PBE+D4 gives a (100)-oriented surface of ordered Cs₀.₅Rb₀.₅O (Imm2) (slab thickness = 6.3 Å) a calculated band gap of 0.6 eV. PBE predicts that a (100)-oriented surface of ordered CdS₀.₈Se₀.₂ (Imm2) (slab thickness = 8.3 Å) has a calculated band gap of 1.7 eV. LDA gives a sheet of r-BN (1-layer-thick film) a calculated band gap of 4.6 eV. As measured, BN (R3m) has an optical gap of 6.15 eV (film, 1 layer, 4 K, deep-UV reflectance contrast). HSE03 gives a sheet of Cl1 Hf1 N1 (Pmmn) (2-layer stack) a calculated band gap of 3.0 eV. When bulk Cl1 Hf1 N1 (β, R-3m) is measured, the band gap is 3.5 eV (indirect, approximate). HSE06 predicts that Se (P3₁21) has a calculated band gap of 1.1 eV. Experiment gives it a band gap of 1.8 eV (grey (trigonal)). HSE06@PBE predicts that InGaSe2 (R3m) (remark: doubtful: the step to a band edge, which was taken from another method's bands, may not hold here) has a calculated band gap of 0.7 eV. r²SCAN+rVV10 predicts that the (110) surface of MnP-type NiSi (Pnma) (7.0 Å film) has a calculated band gap of 0.0 eV. In the lab, bulk NiSi (Pnma) shows a band gap of 0 eV (metallic, no gap). LDA gives the (001) surface of SnTe2 (Pa-3) (3.7 Å film) a calculated band gap of 0.0 eV. HSE03 gives Al1 Ga2 O6 Sc1 (Cm) a calculated band gap of 4.6 eV. r2SCAN gives the (010) surface of AlBNAs (Cm) (6.6 Å film) a calculated band gap of 1.3 eV. PBEsol gives a (100)-oriented surface of ordered PbSe₀.₇₅Te₀.₂₅ (C2/m) (slab thickness = 14.3 Å) (remark: doubtful: the cells may differ in a second way, such as a distortion that only some of them made, so their differences needn't come from the stated change) a calculated band gap of 0.9 eV. LDA predicts that a sheet of C1 Ge1 (P6₃/mmc) (3-layer stack) has a calculated band gap of 0.7 eV. HSE06 gives Sb4SSeTe4 (C2/m) (remark: doubtful: the step to a band edge, which was taken from another method's bands, may not hold here) a calculated band gap of 0.0 eV. PBE predicts that the (110) surface of MgPb (P4/mmm) (10.4 Å film) has a calculated band gap of 0.0 eV. optB88-vdW predicts that Ge3 Pb1 S1 Se1 Te2 (Pmm2) has a calculated band gap of 0.2 eV. PW91 predicts that a (001)-oriented surface of Al2 Cu1 (Immm) (slab thickness = 16.6 Å) has a calculated band gap of 0.0 eV. Measurements on bulk Al2 Cu1 (Al2 Cu1 type, I4/mcm) find a band gap of 0 eV (a metal, no gap).